Computed values

PtRhNiAl3 (P4mm), +2.4% axial strain along [110] at fixed cross-section
functional: SevenNet-l3i5 (machine-learned potential)
energy relative to the unstrained cell: 5.861 meV/atom
uniaxial stress, positive in tension: 5.569 GPa

TiRuO4 (C2/m)
functional: LDA
density of states within about 0.4 eV of the Fermi level: 0.625 states/eV per atom
spin polarisation near the Fermi level: -19.47 %
largest spin moment on one atom: 1.126 μB

Zr2TiS4Se2 (P3m1), +3% axial strain along [11-20] at fixed cross-section
functional: HSE06+D3
calculated band gap: 0.73 eV

Cs2RuCl5Br (I4mm)
functional: PET-OMat-S (machine-learned potential)
shear modulus (Hill average): 5.33 GPa
Young's modulus (Hill average): 13.47 GPa
elastic constant C11: 17.68 GPa
elastic constant C12: 5.33 GPa
elastic constant C13: 6.63 GPa
elastic constant C33: 13.20 GPa

VMoCr2C2 (Pm)
functional: r2SCAN
density of states within about 0.2 eV of the Fermi level: 0.712 states/eV per atom
shear modulus (Hill average): 151.4 GPa
Young's modulus (Hill average): 385.8 GPa
Poisson's ratio (Hill average): 0.274
longitudinal speed of sound in a polycrystal: 8.241 km/s
transverse speed of sound in a polycrystal: 4.599 km/s

Cu3Co4Ni5 (Pmm2), 10 GPa
functional: PBEsol
net magnetic moment: 0.76 μB/atom

Zr4VMo5Ir2 (Amm2), +3.6% [100]/[001] shear strain
functional: r2SCAN
density of states within about 0.4 eV of the Fermi level: 0.763 states/eV per atom
energy relative to the unstrained cell: 4.550 meV/atom
shear stress: 2.307 GPa

Li2AgF3 (P-3m1), at 4.5 GPa
functional: AM05
volume: 9.7 Å³/atom

Nb2Pd2GeSi (Pmc21)
functional: PET-OMat-S (machine-learned potential)
volume: 15.7 Å³/atom

C8H6N2O2S4 (P-1)
functional: rVV10
mean electron effective mass: 0.92 m_e

HfRuRhIn (P4/nmm)
functional: MACE-MPA-0 (machine-learned potential)
energy relative to the F-43m order: -10.34 meV/atom

ScNiBi2 (P4/nmm), 2 GPa
functional: vdW-DF-cx
density of states within about 0.2 eV of the Fermi level: 0.628 states/eV per atom

AuGaCl4 (P-1)
functional: SCAN+rVV10
remark: doubtful: it includes the strain energy of another functional's geometry
formation energy: -0.95 eV/atom

hexagonal C40 titanium disilicide, 3 GPa
functional: LDA
volume: 13.3 Å³/atom
experiment: TiSi2 (Fddd) at ambient pressure: volume 14.14 Å³/atom (diffraction)

C10H6Ga2F4N4 (C2/m), +3% axial strain along [001] at fixed cross-section
functional: rVV10
energy relative to the unstrained cell: 0.719 meV/atom
uniaxial stress, positive in tension: 0.634 GPa

PrRhSi (P4/nmm)
functional: r2SCAN
remark: doubtful: the cell isn't fully relaxed
net magnetic moment: 0.83 μB/atom

ZnGeP2 (Pmm2)
functional: HSE06
median energy of the optical transitions: 5.260 eV
energy relative to the I-42d order: 32.62 meV/atom

TaWTi3C5 (R3m)
functional: PET-MAD-S 1.6 (machine-learned potential)
formation energy: -0.80 eV/atom

IrPt2Al4 (C2/m)
functional: optB88-vdW
calculated band gap: 0.00 eV

Ag4Sn (C2/m), +1.2% (100) biaxial strain
functional: GAM
remark: doubtful
density of states within about 0.2 eV of the Fermi level: 0.281 states/eV per atom

CrMoB4 (P6/mmm)
functional: PBEsol
density of states within about 0.4 eV of the Fermi level: 0.581 states/eV per atom
spin polarisation near the Fermi level: 28.16 %
largest spin moment on one atom: 1.169 μB

AuSnAs (C2)
functional: r2SCAN
lattice constant a: 7.823 Å
lattice constant b: 6.537 Å
lattice constant c: 6.649 Å
density: 8.584 g/cm³
mean distance to the nearest neighbour: 2.555 Å
β of the conventional cell: 117.3 °

CsKCa2P2 (P4mm)
functional: PET-OMat-S (machine-learned potential)
bulk modulus: 22 GPa

CsGeI2Br (Pmmm)
functional: optB88-vdW
formation energy: -1.27 eV/atom